Computed values

Formula & Space group & System & expt. & Method & Remark & Result \\
\hline
Ba2HgTeO6 & #148 & - & - & hybrid DFT (HSE06) & - & calculated least direct gap 1.70 eV \\
Zn(BF4)F & #15 & - & - & r2SCAN+U, scaled to measurement & - & energy of Mn²⁺'s emission from r2SCAN+U 2.08 eV \\
ThOs3As2 & #191 & - & - & the learned potential PET-MAD, at its own relaxed structure and not DFT's & - & volume in a learned potential, at its own relaxed structure 17.42 Å³ per atom; formation energy in a learned potential, at its own relaxed structures -0.099 eV per atom; energy above rivals in a learned potential, at its own relaxed structures 528 meV per atom \\
Tl2AgPS4 & #21 & (010) facet & - & r2SCAN+rVV10 & - & semilocal ionisation energy 4.32 eV; semilocal electron affinity 2.77 eV \\
B incorporated in Si(001) at ε = −3% under Cl exposure with Δμ(Cl) = −0.27 eV & - & - & - & DFT (r2SCAN) & - & surface energy 0.682 J/m²; clearing potential -0.947 eV; distance to a phase boundary 0.68 eV; segregation energy 0.139 eV \\
CaBeO2 & #122 & compare: mixture & - & RPBE against the same mixture & - & energy in RPBE above the mixture of its competing phases 176 meV per atom \\
InCl3 & C2/m & - & density 3.46 g/cm³ (298 K), cohesive energy 2.92 eV per atom (heats of formation) & r2SCAN+rVV10 & - & density 3.49 g/cm³; energy above competing phases -230 meV/atom; cohesive energy 3.11 eV/atom \\
double perovskite Ba2SmSbO6 & - & - & density 6.901 g/cm³ & DFT (r2SCAN) & - & density 6.85 g/cm³; energy above competing phases -89 meV/atom \\
Zr12P13Se11 & Pmm2 & no spin & - & r2SCAN+rVV10 & - & volume 19.2 Å³ per atom \\
Mg5Ni2Si4 & #12 & (100) facet & - & PET-MAD & - & transition-state energy for splitting H2 by a learned potential, which relaxed the structures 0.28 eV; energy of H2's fragments side by side by a learned potential, which relaxed the structures -0.07 eV \\
KAlPH & P3m1 & - & - & r2SCAN+rVV10 & - & density 2.05 g/cm³; cohesive energy 3.26 eV/atom \\
PdSn3 & Cmce & - & - & r2SCAN+rVV10 & - & net magnetic moment 0.00 μB per atom \\
WS2, doped with 10^19.25 cm⁻³ Ta, grown at 800 °C with anion share 0.7 and 10^−3.5 bar of hydrogen, annealed at 425 °C & - & - & - & HSE06 defect energies with mass action & hydrogen from H2 or its compound with the anion, whichever gives it the lower chemical potential; an upper limit & log10 of the compensating charge per cm³ 12 \\
Ge knocked out of SiC at −2.5% strain & - & - & - & DFT (PBEsol) & - & pair's relaxation volume 11.9 Å³ \\
RaNi12B6 & R-3m & (01-12) surface, no spin & - & DFT (r2SCAN) & - & work function 4.16 eV \\
LiB & #194 & - & - & DFT (PBE) & - & volume 10.8 Å³ per atom \\
O_3c vacancy with Sn and Nb neighbors in HfO2 under Δμ(O) = −2 eV & - & - & - & VASP (PBEsol, Makov-Payne) & Fermi level 2 eV below the conduction edge & formation energy 2.76 eV \\
ZnTe:P ([P] = 10^20.3 cm⁻³, growth temperature 1000 °C, anion share 0.5) & - & - & - & HSE (33% exact exchange) defect and phase energies in mass action & - & supersaturation 0.542 eV \\
TbRhTl & #189 & - & - & DFT (r2SCAN) & - & volume 21.6 Å³ per atom \\
Hg3Te2Cl2 & #199 & - & smallest direct gap 2.82 eV (295 K, absorption edge) & hybrid DFT (HSE06) & - & calculated least direct gap 3.01 eV \\
Zn3S2F2 & I-4m2 & - & - & r2SCAN+rVV10 & - & volume 16.6 Å³ per atom \\
4-µm-thick zinc-blende BN drift layer with a doping concentration of 4×10¹⁵ cm⁻³ & - & - & - & VASP (PBE) & - & breakdown voltage 1540 V; peak field at breakdown 4.05 MV/cm; holes' ionisation threshold 6.45 eV \\
CaMgSi2O6 & #1 & - & CaMgSi2O6 (C2/c): volume 10.98 Å³/atom (diffraction) & DFT (r2SCAN) & - & volume 12.1 Å³ per atom \\
Hg(BF4)F & #15 & - & - & DFT (r2SCAN) & - & net magnetic moment 0.00 μB per atom \\